Calculated properties

PET-OMat-S (machine-learned potential) gives Zr3W2 in I4/mmm, no. 139 an elastic constant C44 of 11.54 GPa, a Poisson's ratio (Hill average) of 0.422, a longitudinal speed of sound in a polycrystal of 3.572 km/s, a transverse speed of sound in a polycrystal of 1.314 km/s and an elastic Debye temperature of 164.0 K. PBEsol predicts that Mg6S5Te in Cm, no. 8 has an electron effective mass of 0.24 electron masses. rev-vdW-DF2 gives tribarium diarsenide in P-3m1, no. 164 a theoretical smallest direct gap of 0.528 eV. PET-OMAD-S (machine-learned potential) predicts that Ti4BN3 in Pm-3m, no. 221 has a shear modulus (Hill average) of 166.9 GPa, a Young's modulus (Hill average) of 408.2 GPa, an elastic constant C11 of 520.8 GPa, an elastic constant C12 of 107.9 GPa, an elastic constant C44 of 144.8 GPa and a Poisson's ratio (Hill average) of 0.223. PBEsol predicts that MgCaTe2 in P4/mmm, no. 123 (remark: doubtful; without LO-TO splitting) has a highest zone-center phonon of 200 cm⁻¹. PBEsol predicts that HfOSe in P4/nmm, no. 129 (remark: without LO-TO splitting) has a highest zone-center phonon of 551 cm⁻¹. r2SCAN gives YAlF6 in Fm-3m, no. 225 (+3% biaxial strain in the (001) plane) (remark: without LO-TO splitting) a highest zone-center phonon of 620 cm⁻¹. r2SCAN gives CaBi2ZrO6 in R3, no. 146 (at 3 GPa) a theoretical band gap of 3.58 eV. HSE06 predicts that HfPt2Au in I4/mmm, no. 139 (-1% biaxial strain in the (001) plane) has a volume of 16.5 Å³ per atom. r2SCAN+SOC predicts that Hf2CuH2 in I4/mmm, no. 139 (on the lattice of Hf2PdH2) has a density of states within about 0.2 eV of the Fermi level of 0.617 states/eV per atom. SG4 gives In4As2PSb in I-4, no. 82 (+2% biaxial strain in the (001) plane) an energy relative to the unstrained cell of 4.640 meV/atom and a mean in-plane stress, positive in tension of 1.290 GPa. r2SCAN gives Ga5PAs3Sb in R3m, no. 160 a lowest optical phonon at the zone centre (negative if imaginary) of 40.63 cm⁻¹. PBEsol gives strontium diphosphate in C2/m, no. 12 a bulk modulus of 81 GPa. HSE06 gives HfAg2 in P4/nmm (remark: without LO-TO splitting) a highest zone-center phonon of 165 cm⁻¹. optB88-vdW gives bismuth scandium oxide in R3c, no. 161 a theoretical smallest direct gap of 3.316 eV. RPA@r2SCAN predicts that GaBN2 in P-4m2, no. 115 (remark: doubtful: the cell and its end members may not have kept one structure) has an energy of mixing from GaN and BN in the F-43m structure of 359.2 meV/atom. LDA gives MnRh2Al in Fm-3m, no. 225 a magnetic moment of 1.01 μB per atom. AM05 predicts that Pt2CuZn in P4/mmm, no. 123 has a density of states within about 0.2 eV of the Fermi level of 0.493 states/eV per atom and a mean Fermi velocity of 5.453 10⁵ m/s. SOGGA gives TiW3 in P4/mmm, no. 123 a theoretical band gap of 0.00 eV. In experiments on Mg2TiO4 (alloy, Fd-3m), the highest zone-centre phonon is 728 cm⁻¹ (Raman spectroscopy). HSE06 gives Mg2TiO4 in P-3m1 (remark: without LO-TO splitting) a highest zone-center phonon of 789 cm⁻¹. optB88-vdW gives ZrTiRu2N4 in Pmmm a magnetic moment of 0.09 μB per atom. PET-OMAD-S (machine-learned potential) predicts that La2CuAl7 in P4mm, no. 99 has a volume of 19.7 Å³ per atom. PBEsol gives CsPbCO3F in P-6m2, no. 187 (+0.5% biaxial strain in the (0001) plane) a lowest optical phonon at the zone centre (negative if imaginary) of 31.18 cm⁻¹. r2SCAN predicts that Sn3Ge2Pb in I-4m2, no. 119 has a lowest optical phonon at the zone centre (negative if imaginary) of 31.64 cm⁻¹. HSE06 gives yttrium monoaluminate in Imma, no. 74 (-2% uniaxial strain along [100]) a theoretical smallest direct gap of 6.017 eV. HSE06 gives BaPt2Zn2 in I4/mmm a volume of 21.2 Å³ per atom. PET-OMAD-S (machine-learned potential) predicts that clausthalite (lead(II) selenide) (-1.2% uniaxial strain along [111]) has a lowest optical phonon at the zone centre (negative if imaginary) of 48.86 cm⁻¹. PET-OMat-S (machine-learned potential) gives Ca4Au4Bi3As in Imm2, no. 44 a volume of 26.2 Å³ per atom. MACE-MPA-0 (machine-learned potential) gives Cd2Mg5O7 in R3m, no. 160 (remark: without LO-TO splitting) a highest zone-center phonon of 594 cm⁻¹. PBEsol gives MoRhAl in Imm2 (on the lattice of MoRhCu) a mean distance to the nearest neighbour of 2.604 Å and a mean distance from the Al site to its 12 nearest neighbours of 2.663 Å. r2SCAN predicts that Ca4Pt2FeNiN2 in I4/mmm, no. 139 (+1.6% biaxial strain in the (001) plane, other dimensions held) has a density of states within about 0.2 eV of the Fermi level of 0.251 states/eV per atom, a spin polarisation near the Fermi level of 60.87 %, a largest spin moment on one atom of 2.232 μB, an energy relative to the unstrained cell of 4.954 meV/atom and a mean in-plane stress, positive in tension of 2.723 GPa. Experimentally, W (bcc, Im-3m) has a density of 19.3 g/cm³ (wire). r2SCAN gives wolfram in Ibam, no. 72 a density of 18.73 g/cm³, a mean distance to the nearest neighbour of 2.613 Å, a lattice constant a of 4.601 Å, a lattice constant b of 8.179 Å, a lattice constant c of 5.196 Å and a mean distance from the W site to its first shell of neighbours of 2.816 Å.